{"formula": "CdZnTe2", "sg": "#160", "xc": "PBEsol", "a [Å]": 4.421, "c lattice constant [Å]": 21.80, "mass density [g/cm3]": 5.846, "mean nearest-neighbour distance [Å]": 2.670, "min. Zn–1NN distance [Å]": 2.622, "largest Zn–ligand distance in the first coordination shell [Å]": 2.674}
{"formula": "B4As3Sb", "sg": "#8", "case": "biaxial ε∥ = -3%, (001) plane", "xc": "PBEsol", "a [Å]": 11.13, "b-axis length [Å]": 3.356, "c lattice constant [Å]": 6.067, "mass density [g/cm3]": 5.786, "mean nearest-neighbour distance [Å]": 2.049, "min. B–1NN distance [Å]": 2.017}
{"formula": "Ga8SeS7", "sg": "#156", "case": "P = 1 GPa", "xc": "PBE+D3(BJ)", "a [Å]": 3.591, "c lattice constant [Å]": 30.42, "mass density [g/cm3]": 4.211, "mean nearest-neighbour distance [Å]": 2.349, "min. Ga–1NN distance [Å]": 2.338, "largest Ga–ligand distance in the first coordination shell [Å]": 2.438}
{"formula": "Ba2TiSnO6", "sg": "#123", "case": "biaxial ε∥ = +1.5%, (001) plane", "xc": "PBE", "a [Å]": 5.890, "c lattice constant [Å]": 4.084, "mass density [g/cm3]": 6.296, "mean nearest-neighbour distance [Å]": 2.208, "min. Sn–1NN distance [Å]": 2.042, "largest Sn–ligand distance in the first coordination shell [Å]": 2.140}
{"formula": "alpha-Ga4GeO8", "sg": "#12", "case": "biaxial ε∥ = -1%, (010) plane", "xc": "PBEsol", "a [Å]": 12.12, "b-axis length [Å]": 3.035, "c lattice constant [Å]": 9.315, "mass density [g/cm3]": 5.669, "mean nearest-neighbour distance [Å]": 1.849, "min. Ga–1NN distance [Å]": 1.823, "experiment": "Ga4GeO8 (C2/m): a = 12.169, b = 3.005, c = 9.414 Å (diffraction, on the paper's own axes)"}
{"formula": "CuInI4", "sg": "#166", "xc": "PBE+D3(BJ)", "a [Å]": 4.086, "c lattice constant [Å]": 78.58, "mass density [g/cm3]": 6.015, "mean nearest-neighbour distance [Å]": 2.932}
{"formula": "AlP2N3", "sg": "#12", "xc": "rev-vdW-DF2", "a [Å]": 13.66, "b-axis length [Å]": 3.156, "c lattice constant [Å]": 8.030, "mass density [g/cm3]": 2.971, "mean nearest-neighbour distance [Å]": 1.718, "conventional unit cell angle β [°]": 122.3}
{"formula": "Zn3STe2", "sg": "#8", "case": "biaxial ε∥ = +3%, (010) plane", "xc": "PBE", "a [Å]": 7.470, "b-axis length [Å]": 12.35, "c lattice constant [Å]": 7.470, "mass density [g/cm3]": 4.939, "mean nearest-neighbour distance [Å]": 2.516, "min. Te–1NN distance [Å]": 2.624}
{"formula": "HgZnTe2", "sg": "#160", "case": "biaxial ε∥ = +2.4%, (0001) plane", "xc": "PBEsol", "a [Å]": 4.554, "c lattice constant [Å]": 21.47, "mass density [g/cm3]": 6.731, "mean nearest-neighbour distance [Å]": 2.699, "min. Te–1NN distance [Å]": 2.629, "largest Te–ligand distance in the first coordination shell [Å]": 2.811}
{"formula": "Y2Zr3Al3", "sg": "#38", "case": "biaxial ε∥ = -1%, (010) plane", "xc": "PBE", "a [Å]": 4.957, "b-axis length [Å]": 6.597, "c lattice constant [Å]": 10.96, "mass density [g/cm3]": 4.934, "mean nearest-neighbour distance [Å]": 2.939, "min. Al–1NN distance [Å]": 2.799}
{"formula": "cubic perovskite SrHfO3", "case": "P = 3 GPa", "xc": "PBE", "a [Å]": 4.114, "mass density [g/cm3]": 7.490, "mean nearest-neighbour distance [Å]": 2.228, "experiment": "SrHfO3 (E2_1 (perovskite type), Pm-3m) at ambient pressure: a = 4.08 Å; SrHfO3 (perovskite) at ambient pressure: density = 7.74 g/cm³ (from unit-cell volume)"}
{"formula": "InGa5P6", "sg": "#8", "xc": "PBE", "a [Å]": 20.47, "b-axis length [Å]": 3.931, "c lattice constant [Å]": 6.477, "mass density [g/cm3]": 4.137, "mean nearest-neighbour distance [Å]": 2.393, "conventional unit cell angle β [°]": 90.00}
{"formula": "HoCrP2", "sg": "#129", "xc": "PBE", "a [Å]": 3.682, "c lattice constant [Å]": 9.849}
{"formula": "Si4C", "sg": "#12", "case": "P = 9 GPa", "xc": "PBEsol", "a [Å]": 11.49, "b-axis length [Å]": 3.472, "c lattice constant [Å]": 8.555, "mass density [g/cm3]": 2.768, "mean nearest-neighbour distance [Å]": 2.024, "min. C–1NN distance [Å]": 1.858}
{"formula": "BaLaGaO4", "sg": "#107", "case": "ε_[001] = +1.5%, uniaxial", "xc": "PBE", "a [Å]": 3.956, "c lattice constant [Å]": 13.19, "mass density [g/cm3]": 6.596, "min. O–1NN distance [Å]": 1.978, "mean lateral strain ε_lat [%]": -0.386}
{"formula": "LaNbO4", "sg": "Cmmm", "xc": "PBE", "a [Å]": 7.261, "b-axis length [Å]": 7.472, "c lattice constant [Å]": 3.311, "mass density [g/cm3]": 5.469, "mean nearest-neighbour distance [Å]": 2.062, "experiment": "LaNbO4 (monoclinic, C2/c): density = 5.906 g/cm³ (powder, X-ray density, XRD unit cell)"}
{"formula": "NaNbO3", "sg": "R3c", "case": "+0.75% uniaxial strain along [0001]", "xc": "PBE", "a [Å]": 5.531, "c lattice constant [Å]": 14.00, "mass density [g/cm3]": 4.402, "mean nearest-neighbour distance [Å]": 2.000, "min. O–1NN distance [Å]": 1.889, "largest O–ligand distance in the first coordination shell [Å]": 1.889, "experiment": "unstrained NaNbO3 (R3c): a = 5.486, c = 13.73 Å (84 K, diffraction); unstrained NaNbO3 (orthorhombic, Pbcm): density = 4.55 g/cm³"}
{"formula": "MnCo7", "sg": "P4/mmm", "xc": "PBEsol", "a [Å]": 3.466, "c lattice constant [Å]": 6.931, "mass density [g/cm3]": 9.321, "mean nearest-neighbour distance [Å]": 2.450}
{"formula": "HfSSe", "sg": "#156", "xc": "PBE+D3(BJ)", "a [Å]": 3.656, "c lattice constant [Å]": 5.925, "mass density [g/cm3]": 7.010, "mean nearest-neighbour distance [Å]": 2.579}
{"formula": "MnS", "sg": "#194", "case": "P = 2 GPa", "xc": "PBEsol", "a [Å]": 3.156, "c lattice constant [Å]": 5.672, "mass density [g/cm3]": 5.905, "mean nearest-neighbour distance [Å]": 2.309, "mean bond length between the Mn site and its 8 nearest neighbours [Å]": 2.441, "experiment": "MnS (Fm-3m) at ambient pressure: density = 4 g/cm³ (green form)"}
{"formula": "ZnSnSb2", "sg": "#122", "xc": "PBEsol", "a [Å]": 6.277, "c lattice constant [Å]": 12.62, "mass density [g/cm3]": 5.712, "mean nearest-neighbour distance [Å]": 2.676, "experiment": "a = 6.273, c = 12.546 Å (chalcopyrite, 298 K), density = 5.752 g/cm³ (chalcopyrite, X-ray)"}
{"formula": "Na2Fe2C2O7", "sg": "#163", "xc": "PBE+U", "a [Å]": 5.009, "c lattice constant [Å]": 16.18}
{"formula": "InSe", "sg": "#140", "case": "ε_[001] = -3%, uniaxial", "xc": "r²SCAN", "a [Å]": 8.220, "c lattice constant [Å]": 6.618, "mass density [g/cm3]": 5.757, "mean nearest-neighbour distance [Å]": 2.785, "min. In–1NN distance [Å]": 2.611, "largest In–ligand distance in the first coordination shell [Å]": 3.460, "experiment": "unstrained InSe (phase not stated): density = 5.55 g/cm³"}
{"formula": "mohite (Cu2SnS3)", "case": "biaxial ε∥ = -3%, (001) plane", "xc": "PBE", "a [Å]": 6.508, "b-axis length [Å]": 11.27, "c lattice constant [Å]": 6.855, "mass density [g/cm3]": 4.768, "mean nearest-neighbour distance [Å]": 2.309, "min. Sn–1NN distance [Å]": 2.416, "experiment": "Cu2SnS3 (Cc): a = 6.65, b = 11.53, c = 6.66 Å (powder, on the paper's own axes); unstrained Cu2SnS3 (monoclinic, Cc): density = 4.708 g/cm³ (single crystal, X-ray density)"}